Simulation summary

DFT-PBEsol predicts that Cr23C6-type Co23B6 has a lattice parameter a of 10.27 Å. Experiment gives it a = 10.462 Å (single crystal, single-crystal X-ray diffraction).
DFT-PBE gives the (100) face of Ba2PdO3 (barium palladium oxide) [Immm] (7.7 Å slab) a computed band-gap energy of 0.0 eV.
DFT (LDA) gives a (0001)-cut slab of Pb-Sn compound Pb3Sn (thickness ≈ 11 Å, Cu substituted for the outermost Pb) an electronic density of states near the Fermi level (within about 0.2 eV) of 0.526 states/eV per atom.
DFT-PBE predicts that the (010) face of Hf-Mo compound HfMo [Cmmm] (7.4 Å slab) has an average nearest-neighbor distance of 2.758 Å, a geometric slab thickness excluding atomic radii of 5.170 Å and a minimum atomic pair distance r_min of 2.697 Å.
DFT-PBE gives 2H-SiC a cell volume per atom of 10 A^3/atom. In the lab, it shows a volume of 10.34 Å³/atom (diffraction).
DFT-PBEsol predicts that the Ru-Cu-Al compound RuCuAl4 [R-3m] has an electronic density of states near the Fermi level (within about 0.4 eV) of 0.392 states/eV per atom.
PET-OMAD-S+D3(BJ) (machine-learned potential) predicts that Ga5As4Sb [Cm] has a formation energy from the elements of -0.2 eV per atom.
PBE+SOC predicts that an isolated sheet of WVS4 (tungsten vanadium sulfide) [Pmmn] (layer count 1) has a total density of states (TDOS) at EF of 0.500 states/eV per atom.
DFT-r2SCAN predicts that NaCl-type LiH(001) (16.1 Å slab) has a specific surface energy of 0.4 J m⁻².
DFT (LDA) gives a sheet of 3R-TaS2 [R3m] (2 layers) a vacuum work function of 6.2 eV. Experiment gives TaS2 (P63/mmc) a work function of 5.6 eV.
r2SCAN+D3(BJ)-ATM predicts that Na4SeSO8 [F222] (remark: doubtful: it includes the strain energy of another functional's geometry) has an excess enthalpy over a mechanical mixture of Fddd Na2SeO4 and Fddd Na2SO4 of 3.278 meV/atom.
DFT-r2SCAN predicts that the (110) face of Ti-W-Ag-Cu compound TiWAgCu2 [I4mm] (3.8 Å slab) has a specific surface energy of 1.8 J m⁻².
SCAN predicts that NaLiS2 (sodium lithium sulfide) [P3m1] (remark: doubtful: it includes the strain energy of another functional's geometry) has a formation energy from the elements of -1.0 eV per atom.
DFT-PBEsol predicts that an isolated sheet of HfZrP2ICl has a computed band-gap energy of 1.1 eV.
LAK predicts that a neutral P interstitial (P_i) in marcasite-type RuP2 [Pnnm] (ruthenium-rich, 24 atoms/cell) (remark: doubtful: it includes the strain energy of another functional's geometry) has a defect formation enthalpy ΔHf of 6.4 eV.
DFT (LDA) predicts that a (111) film of CeAl3 (about 10 Å thick) has an electronic density of states near the Fermi level (within about 0.2 eV) of 1.438 states/eV per atom.
DFT-PBE gives Nb2AsP(010) [Imm2] (3.4 Å slab) a specific surface energy of 1.8 J m⁻².
SevenNet-l3i5 (machine-learned potential) predicts that delafossite AgAlO2 [R-3m] has a formation energy from the elements of -2.0 eV per atom.
DFT-HSE06 gives an isolated sheet of BiSb5Se6Te3 a conduction band minimum below the vacuum level of 4.7 eV.
SevenNet-l3i5 (machine-learned potential) gives IrWO5 (iridium tungsten oxide) [Amm2] (remark: without LO-TO splitting) a maximum zone-center phonon frequency (no LO-TO splitting) of 830 cm⁻¹.
DFT-PBEsol predicts that an O-for-N substitution (O_N) (site 4 of 4) in YSc6N7 (yttrium scandium nitride) [R-3m] (14.3% O-doped) has an electronic density of states near the Fermi level (within about 0.4 eV) of 0.136 states/eV per atom.
RPBE gives F substituting for O (next to 2 Nb and 1 W) in Nb2WVO8 [P2/m] (1 in 16) an electronic density of states near the Fermi level (within about 0.4 eV) of 0.465 states/eV per atom, a spin polarization near the Fermi level of 25.41 %, a total magnetic moment per cell of 2.738 μB and a maximum spin magnetic moment on a single atom of 1.211 μB.
revPBE gives L10 MnGa a magnetic moment per atom of 1.3 μB/atom.
DFT-PBE gives Hf3CN2(010) [Immm] (9.1 Å slab) an average nearest-neighbor distance of 2.190 Å, a geometric slab thickness excluding atomic radii of 6.952 Å and a minimum atomic pair distance r_min of 2.096 Å.
DFT-PBE gives the (111) face of Cu2O (copper oxide) [Pn-3m] (5.0 Å slab) an average nearest-neighbor distance of 1.848 Å, a geometric slab thickness excluding atomic radii of 4.031 Å and a minimum atomic pair distance r_min of 1.824 Å.
DFT-PBEsol gives an isolated sheet of Sc2Ge2S5 a conduction band minimum below the vacuum level of 5.1 eV.
DFT-PBE gives wurtzite BP(10-10) [P63mc] (13.9 Å slab) a specific surface energy of 1.5 J m⁻².
DFT-r2SCAN predicts that a neutral Na-on-Ta antisite defect (Na_Ta) in NaLiTa2O4 (sodium lithium tantalum oxide) [P-3m1] (in-plane strain: -0.8% biaxial, plane: (0001), cell size: 32 atoms, μi = μi(pure element)) (remark: doubtful: it includes the strain energy of another functional's geometry) has a defect formation enthalpy ΔHf of 2.6 eV.
DFT-PBE predicts that a neutral Sb vacancy (V_Sb) (site 5 of 5) in In2Al3Sb5 (indium aluminum antimonide) [P1] (30-atom simulation cell) has a mean radial displacement of the defect's first coordination shell (positive outward) of -0.292 Å and a maximum host-atom displacement of 1.512 Å.
PET-OMat-S (machine-learned potential) predicts that the (100) surface of C54 TiSi2 [Fddd] (4.8 Å film) has a specific surface energy of 1.9 J m⁻².
mBJ gives Cs4F2ICl [P4/m] (remark: doubtful) a directionally averaged hole effective mass (harmonic mean) of 1.091 m0.
DFT-PBEsol gives InGa4Al3Sb4As4 [Pm] a cell volume per atom of 26 A^3/atom.